Calculated properties

## wurtzite MgSe, +2.4% biaxial strain in (10-10), no Poisson relaxation
RS-DDH results
calculated smallest direct gap: 3.862 eV
experiment: unstrained MgSe (zinc blende, F-43m): band gap 4.05 eV (300 K)

## 3R-NbS₂, [11-20], [1-100] shear strain component = +2.25%
rVV10 results
remark: without LO-TO splitting
highest Γ-point phonon frequency: 370 cm-1
experiment: unstrained NbS2 (3-layer polytype, R3m): highest zone-centre phonon 450 cm⁻¹ (Raman spectroscopy)

## Ti5Pb (Cmmm)
DFT (LDA) results
cell volume per atom: 17.0 Å³ per atom

## AuCrSe2 (R3m)
HSE12s results
remark: without LO-TO splitting
highest Γ-point phonon frequency: 303 cm-1

## ordered Cd₀.₇₅Hg₀.₂₅S (P-43m)
DFT-r2SCAN results
lowest optical phonon frequency at Γ (imaginary shown as negative): 34.02 cm-1

## CsRbGa₂O₄ (I-4)
r²SCAN+D4 results
low-frequency dielectric constant: 9.9

## HfNbC₂ (Pmmn)
WC results
D(E) averaged from about 0.2 eV below to about 0.2 eV above E_F: 0.313 states/eV per atom

## GaAl₂As₃ (Immm)
DFT-PBEsol results
lowest optical phonon frequency at Γ (imaginary shown as negative): 73.20 cm-1

## YInF₆ (Fm-3m)
DFT-PBEsol results
cell volume per atom: 19.0 Å³ per atom

## CsScCdI6 (P312)
PET-MAD-S 1.6 (machine-learned potential) results
ΔH_f: -1.43 eV/atom

## Cs2NaZnF6 (Fm-3m), at 4 GPa
DFT-r2SCAN results
remark: without LO-TO splitting
highest Γ-point phonon frequency: 437 cm-1

## V₂MoCr (F-43m), +3% biaxial strain in (001), no Poisson relaxation
DFT-PBEsol results
lowest optical phonon frequency at Γ (imaginary shown as negative): 221.2 cm-1

## Mo₇Ir (I4/mmm)
PET-OMat-S (machine-learned potential) results
bulk modulus B_0: 252 GPa

## ordered FeSn₀.₅Ge₀.₅ (Immm)
DFT (LDA) results
calculated E_gap: 0.00 eV

## HfAlS (P4/nmm), same cell size and shape as HfGaS
WC results
D(E) averaged from about 0.2 eV below to about 0.2 eV above E_F: 0.344 states/eV per atom

## MgHgZn2Se4 (P3m1)
AM05 results
cell volume per atom: 25.1 Å³ per atom

## L10 FePt (P4/mmm)
optB88-vdW results
D(E) averaged from about 0.4 eV below to about 0.4 eV above E_F: 0.819 states/eV per atom
spin polarization near E_F: -26.88 %
maximum local spin moment: 2.793 μ_B
experiment: ordered moment 2.8 μB (for Fe, by neutron diffraction, on a bulk sample)

## ZrMgSi (P-6m2)
HISS results
cell volume per atom: 18.2 Å³ per atom

## Ta₂CrRu (Fm-3m)
DFT (LDA) results
D(E) averaged from about 0.2 eV below to about 0.2 eV above E_F: 0.325 states/eV per atom
average electron speed at the Fermi level: 4.809 10⁵ m/s

## La2Zn4AlGa3 (C222)
DFT-PBEsol results
lowest optical phonon frequency at Γ (imaginary shown as negative): 61.26 cm-1

## zinc-blende BeS (F-43m)
rMGGAC results
calculated E_gap: 4.01 eV
experiment: band gap 5.5 eV

## TiIr₂In (Fm-3m)
DFT-r2SCAN results
cell volume per atom: 15.9 Å³ per atom

## Hf₂PdIn (P4/mmm)
DFT-PBEsol results
bulk modulus B_0: 127 GPa

## trigonal Se, +3% axial strain in the [0001] direction
r²SCAN+rVV10 results
calculated E_gap: 0.71 eV
experiment: unstrained Se (P3121): band gap 1.8 eV (0 K)